Simulation summary

With HSE06+D3(BJ), we obtain for In6TeS3Se2 (P3m1) a calculated widest gap near the Fermi level of 0.821 eV and a calculated gap between filled and empty levels of 0.821 eV. With r2SCAN+SOC, we obtain for a neutral platinum vacancy (11-fold site) in Ga4Pt6La (P-6m2) (33-atom cell) a density of states within about 0.4 eV of the Fermi level of 0.388 states/eV per atom. With DFT-PBEsol, we obtain for a neutral zirconium vacancy (site 2 of 2) in CrTi2Zr2N5 (I4mm) (50-atom cell, from the pure elements) (remark: not the ground state) a defect formation energy of 3.36 eV. With DFT-PBEsol, we obtain for a film, in (001) orientation, of W6V5Ta (about 13 Å thick ({110} on the underlying cubic axes), with Ti for the outermost V) a density of states within about 0.2 eV of the Fermi level of 0.925 states/eV per atom. Calculations on a neutral germanium vacancy (next to 1 Ge and 3 Si) in Ge4Si9C (Cm) (28-atom cell, from the pure elements) with PET-OMat-S (machine-learned potential) (remark: doubtful: a label or description may not fit the structure that was computed) yield a defect formation energy of 2.40 eV. Calculations on a neutral germanium self-interstitial in Ti4GeC2P (P-6m2) (32-atom cell) with r2SCAN+SOC yield a density of states within about 0.4 eV of the Fermi level of 0.407 states/eV per atom. With PET-OMat-S (machine-learned potential), we obtain for AgNi2Zr2 (P4/mbm) a volume of 16.7 Å³ per atom. With EV93, we obtain for a 2D sheet of ScSeCl (Pmmn) (1 layer) a mean electron mass of 1.11 electron masses. With SOGGA, we obtain for Al3CuCo2 (P4/mmm) a density of states within about 0.2 eV of the Fermi level of 0.399 states/eV per atom. Calculations on Ba3SrIr2O9 (P-3m1) with MACE-MPA-0 (machine-learned potential) yield an energy of formation of -1.97 eV per atom. Calculations on Al2AgLiSe4 (I-4) with vdW-DF-cx yield a mean electron mass of 0.19 electron masses. With PET-OMat-S (machine-learned potential), we obtain for Ga2InFe13 (Amm2) a volume of 12.5 Å³ per atom. Calculations on Zn4LaMg8 (I4/mmm) with r2SCAN+SOC (remark: doubtful) yield a density of states within about 0.4 eV of the Fermi level of 0.324 states/eV per atom. With r2SCAN+rVV10, we obtain for the (10-10) face of ZnCu3Ca2 (P6_3/mmc) (9.2 Å film) a work function of 2.72 eV. With DFT-HSE06, we obtain for the (001) surface of Ca2BN2Cl (Pnma) (9.0 Å film) a calculated smallest direct gap of 0.821 eV. Experimentally, bulk Ca2BN2Cl (Pnma) has a band gap of 3.99 eV (powder, diffuse reflectance). Calculations on LaAuGe2 (P21/m) with DFT-PBEsol yield a volume of 21.6 Å³ per atom. Calculations on YPt2Ge2 (P4/nmm) with SevenNet-l3i5 (machine-learned potential) (remark: doubtful: it relaxed to a cell whose proportions differ from the given one's by over 8%) yield an elastic constant C44 of 21.05 GPa, a Poisson's ratio (Hill average) of 0.426, a longitudinal speed of sound in a polycrystal of 3.727 km/s, a transverse speed of sound in a polycrystal of 1.338 km/s and an elastic Debye temperature of 170.1 K. Calculations on the (11-20) surface of IrCo4Ag3 (P3m1) (4.0 Å film) with DFT-r2SCAN yield a density of states within about 0.2 eV of the Fermi level of 0.599 states/eV per atom and a largest spin moment on one atom of 2.179 μB. Calculations on the (100) surface of HgZn2Te3 (I-4m2) (4.4 Å film) with MS1 yield a calculated band gap of 1.71 eV. With vdW-DF2, we obtain for Al3Ga3Sb2PAs3 (Cm) a volume of 26.9 Å³ per atom. Calculations on a phosphorus-on-oxygen substitution (site 1 of 3) in V2Mg3O8 (Cmce) (1 in 16) with DFT-r2SCAN yield a calculated widest gap near the Fermi level of 1.150 eV and a calculated gap between filled and empty levels of 0.368 eV. As measured, undoped V2Mg3O8 (Cmce) has an optical gap of 3.85 eV (fundamental absorption boundary, optical absorption). With PET-OMat-S (machine-learned potential), we obtain for a neutral In vacancy (site 1 of 2) in Ni6In2SnSb (Pmm2) (30-atom cell, from the pure elements) a defect formation energy of 2.75 eV. Calculations on Pb substituting for Ge (next to 1 Al and 3 Ge) in AlGeP (P3m1) (1 in 8) with PET-OMAD-S (machine-learned potential) yield a substitution energy of 1.12 eV. With MACE-MPA-0 (machine-learned potential), we obtain for the (1 1 0) face of CsCl-type UAs (7.3 Å film) a surface energy of 0.92 J/m².